Crystal & Symmetry & Case & Functional & Remark & Result & observed \\
\hline
ScTi₃Mo₂Al₂ & No. 115 & - & DFT-PBEsol & - & magnetic moment per atom 0.00 Bohr magnetons per atom & - \\
Ba₂NiGe₂P₅ & No. 12 & - & DFT-r2SCAN & - & volume per atom 23.0 A^3/atom & - \\
CrRu₃(0001) slab & No. 194 & - & DFT-r2SCAN & - & vacuum work function 4.64 eV & - \\
Mg₂CON₂ & No. 15 & - & r2SCAN+rVV10 & - & volume per atom 11.3 A^3/atom & - \\
Lu₂RuO₅ & No. 62 & - & DFT-r2SCAN & - & volume per atom 13.0 A^3/atom & - \\
Ru₃Ge₇(111) slab & No. 229 & - & DFT-r2SCAN & - & vacuum work function 4.60 eV & - \\
MnFeF₆ & No. 15 & double counting: following, kelvin: 1200 & PBEsol+DMFT at 1200 K & - & share of the density of states projected onto magnetic ions at the poorer gap edge in dynamical mean-field theory (0 if there is no gap or a wide band sets it) 62 % & - \\
La₂TbTiO₆ & No. 47 & - & r2SCAN+U & 4f moments left out & largest atomic magnetic moment 0.40 μB; Js 0.00 T; energy change from FM to the most stable non-FM ordering -165 meV per magnetic atom & - \\
maghrebite (MgAl₂(AsO₄)₂(OH)₂·8H₂O) & - & - & the RPA on the volume (on r2SCAN's orbitals) & - & RPA equilibrium volume 8.60 A^3/atom & volume 8.80 Å³/atom (diffraction) \\
Li₃CaCuTe₃ & No. 119 & - & DFT-HSE06 & - & theoretical minimum direct band gap 2.47 eV & - \\
ScMgNi5 & R3m & - & DFT-r2SCAN & - & largest atomic magnetic moment 0.73 μB; Js 0.16 T; absolute value of the spin polarization at EF 47 % & - \\
Ge₂SiO₆ & No. 122 & - & DFT-HSE06 & - & theoretical band gap Eg 6.36 eV & - \\
Si₃As₂Se₃ & No. 81 & - & r2SCAN+rVV10 & - & volume per atom 23.0 A^3/atom & - \\
Mg₁₄ZnFeO₁₆ & No. 47 & - & r2SCAN+U & - & E(lowest collinear) − E(spin spiral) 0.0 meV per magnetic atom; proportion of the spin-twist energy penalty cancelled by competing interactions 0.00 %; departure from collinearity between the closest mutually rotated neighbouring moments in the spiral 0.00 deg; turn angle per unit length of the magnetic spiral 0 ° per nm & - \\
V₉TlSn₂ & No. 165 & - & DFT-r2SCAN & - & theoretical density 7.77 g/cm³; energy above the convex hull of competing phases 57 meV atom⁻¹; cohesive energy 4.26 eV atom⁻¹; D(EF) 0.59 per eV per atom & - \\
La₃SbTe₃ & No. 161 & - & DFT-HSE06 & - & theoretical band gap Eg 0.99 eV & - \\
Pd₅C₃Bi & No. 5 & - & r2SCAN+rVV10 & - & magnetic moment per atom 0.00 Bohr magnetons per atom & - \\
HfOs₃B & No. 221 & - & DFT-PBEsol & - & theoretical density 18.30 g/cm³; energy above the convex hull of competing phases 167 meV atom⁻¹; D(EF) 0.51 per eV per atom & - \\
BaV₂O₂F₈ & No. 168 & spin-restricted & DFT-HSE06 & - & volume per atom 21.7 A^3/atom & - \\
CoO(OH) & No. 31 & - & r2SCAN+rVV10 & - & heat of formation -1.29 eV atom⁻¹ & - \\
Ge2ON2 & Pmma & - & DFT-r2SCAN & - & heat of formation -0.11 eV atom⁻¹ & - \\
Na₂Li₄Co₂O₅ & No. 31 & - & r2SCAN+U & - & incompressibility 71 GPa & - \\
Cu3RuO5 & P21/c & - & DFT-r2SCAN & - & theoretical density 6.65 g/cm³; energy above the convex hull of competing phases 104 meV atom⁻¹; cohesive energy 4.38 eV atom⁻¹ & - \\
CuPt₂ScO₆ & No. 2 & - & DFT-r2SCAN & - & largest atomic magnetic moment 0.56 μB; Js 0.01 T; absolute value of the spin polarization at EF 2 %; energy change from FM to the most stable non-FM ordering -8 meV per magnetic atom & - \\
Nd₂Fe₃CoSi₄ & No. 129 & - & DFT-r2SCAN & - & incompressibility 125 GPa & - \\
CsLiMgH₄ & No. 4 & - & DFT-r2SCAN & - & theoretical density 2.55 g/cm³; energy above the convex hull of competing phases 30 meV atom⁻¹; cohesive energy 2.25 eV atom⁻¹ & - \\
LuMnO₂(BO₃) & No. 2 & - & r2SCAN+U & - & volume per atom 10.5 A^3/atom & - \\
MnTiIrO6 & Pna21 & - & r2SCAN+U & - & volume per atom 10.1 A^3/atom & - \\
SrGa₂As₂O₇ & No. 155 & - & DFT-r2SCAN & - & heat of formation -2.01 eV atom⁻¹ & - \\
BaAuInO₄ & No. 15 & - & DFT-r2SCAN & - & volume per atom 16.0 A^3/atom & - \\
Hf₃Ta₃Bi₂(011̄2) slab & No. 155 & - & DFT-r2SCAN & - & E_surf 1.37 J m-2 & - \\
GaTi₂SbO₈ & No. 71 & - & r2SCANh & - & volume per atom 10.5 A^3/atom & - \\